DFT results

- ZnTe [F-43m], +1.6% uniaxial strain along [111]: LDA calculated band gap 1.22 eV [experiment: unstrained ZnTe (F-43m): band gap 2.26 eV]
- Sr2CdBi2 [Cmc21, no. 36]: PBEsol+D3 (remark: doubtful: the gap is so narrow that the bands may be crossed or inverted) calculated band gap 0.04 eV
- TiZrGe [P4/nmm, no. 129]: r2SCAN calculated band gap 0.00 eV
- Ta2AlW6Ti3 [Imm2]: HSEsol calculated band gap 0.00 eV
- AlNbO4 [F-43m, no. 216]: r2SCAN calculated band gap 5.45 eV
- β-BeO, under biaxial strain of -1.2% in the (001) plane: DD-PBE0 calculated band gap 10.83 eV [experiment: unstrained BeO (wurtzite, P63mc): band gap 10.6 eV]
- ordered TlI0.5Cl0.5 [Amm2, no. 38], under biaxial strain of -1% in the (001) plane: HSE06 calculated band gap 2.25 eV
- TlGaAlP3 [P3m1], on the lattice of InGaAlP3: M06-2X calculated band gap 3.73 eV
- FeCd2Ag [P4/mmm, no. 123]: HSE06 calculated band gap 0.00 eV
- LaCoGa3 [I4mm, no. 107]: PBEsol calculated band gap 0.00 eV
- half-Heusler TiCoAs: TASK calculated band gap 1.62 eV
- Zn4SeS2Te [I-4]: HISS+SOC calculated band gap 2.85 eV